First-principles data

Compound & Symmetry & Case & Method & Remark & Result & expt. \\
\hline
Nb4C3Si MAX phase & - & - & DFT-PBEsol & - & DOS near E_F (about ±0.4 eV) 0.436 states/eV per atom & - \\
Au3Ag4In5 & P3m1 & - & r2SCAN+rVV10 & - & DOS near E_F (about ±0.4 eV) 0.324 states/eV per atom & - \\
HfZrNbN3 & P-3m1 & -1% uniaxial strain along [11-20] & DFT-PBE & - & DOS near E_F (about ±0.4 eV) 0.389 states/eV per atom; energy difference ΔE with respect to the unstrained lattice 1.189 meV/atom; σ (uniaxial, tension positive) -3.163 GPa & - \\
Ta2Mo4CN5 & P3m1 & +1% biaxial strain in the (0001) plane & DFT (LDA) & - & DOS near E_F (about ±0.4 eV) 0.395 states/eV per atom & - \\
ordered NbS0.75Se0.75Te0.5 & P3m1 & - & optB88-vdW & doubtful & DOS near E_F (about ±0.4 eV) 0.770 states/eV per atom & - \\
Fe3Sn & Fm-3m & alternating spin-up and spin-down (110) planes & DFT-PBE & - & DOS near E_F (about ±0.4 eV) 1.217 states/eV per atom; max. atomic spin moment m_s 2.568 Bohr magnetons; total energy with respect to the ferromagnetically initialised solution 145.9 meV per Fe atom & Fe3Sn (P63/mmc): ordered moment 2.27 μB (single crystal, for Fe, 2 K, SQUID saturation magnetisation per Fe) \\
TiGeSi & P2 & at 8 GPa & RPBE & doubtful & DOS near E_F (about ±0.4 eV) 0.348 states/eV per atom & - \\
Hf2TaCN2 & Pm & - & DFT-PBEsol & - & DOS near E_F (about ±0.4 eV) 0.277 states/eV per atom & - \\
hexagonal Mg2Ni & - & biaxially strained by +1.2% in the (10-10) plane & DFT-PBEsol & - & DOS near E_F (about ±0.4 eV) 0.518 states/eV per atom; energy difference ΔE with respect to the unstrained lattice 2.108 meV/atom; mean in-plane stress σ_∥ (positive = tensile) 1.575 GPa & - \\
ordered Ta0.5Nb0.5Ru & P4mm & ε_biax = +4.5% in the (110) plane, all other strains zero & r2SCAN+D3(BJ)-ATM & - & DOS near E_F (about ±0.4 eV) 0.717 states/eV per atom & - \\
Rh5PtB6 & R32 & biaxially strained by -1% in the (0001) plane & DFT-PBE & doubtful & DOS near E_F (about ±0.4 eV) 0.239 states/eV per atom & - \\
ZrMoN2 & P-3m1 & P-3m1 order with 25% unlike pairs & DFT (r2SCAN) & - & DOS near E_F (about ±0.4 eV) 0.341 states/eV per atom & - \\